Calculated properties

NiCo₄ [#87]; MEAM (force field); stiffness matrix element C44: 101.6 GPa; ν_VRH: 0.313; longitudinal wave speed cL in a polycrystal: 5.950 km/s; polycrystalline shear wave velocity: 3.102 km/s; θD from elastic constants: 464.0 K
La2Ni2Ag [P4/mbm]; SevenNet-0 (machine-learned potential); stiffness matrix element C44: 12.21 GPa; ν_VRH: 0.411; longitudinal wave speed cL in a polycrystal: 3.481 km/s; polycrystalline shear wave velocity: 1.352 km/s; θD from elastic constants: 163.9 K
Al₃CuRu [#107]; MACE-MPA-0 (machine-learned potential); stiffness matrix element C44: 89.26 GPa; ν_VRH: 0.292; longitudinal wave speed cL in a polycrystal: 6.507 km/s; polycrystalline shear wave velocity: 3.527 km/s; θD from elastic constants: 491.0 K
ordered BeSn₀.₅Si₀.₅As₂ [#82]; PET-MAD-S 1.6 (machine-learned potential); stiffness matrix element C44: 61.48 GPa; ν_VRH: 0.216; longitudinal wave speed cL in a polycrystal: 5.372 km/s; polycrystalline shear wave velocity: 3.232 km/s; θD from elastic constants: 388.4 K
ordered Cd₀.₇₅Zn₀.₂₅Se [#121]; PET-OMat-S (machine-learned potential); stiffness matrix element C44: 25.12 GPa; ν_VRH: 0.328; longitudinal wave speed cL in a polycrystal: 3.645 km/s; polycrystalline shear wave velocity: 1.846 km/s; θD from elastic constants: 202.4 K
Y₂O₃ [#167]; GGA-PBEsol; stiffness matrix element C44: 65.60 GPa; ν_VRH: 0.308; longitudinal wave speed cL in a polycrystal: 6.663 km/s; polycrystalline shear wave velocity: 3.509 km/s; θD from elastic constants: 481.5 K; vs expt.: Y2O3 (Ia-3): longitudinal speed of sound = 6.931 km/s (polycrystal, 99.7% dense, ultrasonic), transverse speed of sound = 3.67 km/s (polycrystal, 99.99% dense, ultrasonic pulse-echo), Debye temperature = 451 K; Y2O3 (cubic, Ia-3): Poisson's ratio = 0.3 (293 to 1273 K)
Na₆OTe₂ [#164]; MACE-MPA-0 (machine-learned potential); stiffness matrix element C44: 18.11 GPa; ν_VRH: 0.238; longitudinal wave speed cL in a polycrystal: 3.904 km/s; polycrystalline shear wave velocity: 2.288 km/s; θD from elastic constants: 263.2 K
Fe5CoNi4 [P4/m]; MEAM (force field) (remark: doubtful: it relaxed to a cell whose proportions differ from the given one's by over 8%); stiffness matrix element C44: 86.62 GPa; ν_VRH: 0.336; longitudinal wave speed cL in a polycrystal: 5.809 km/s; polycrystalline shear wave velocity: 2.889 km/s; θD from elastic constants: 428.2 K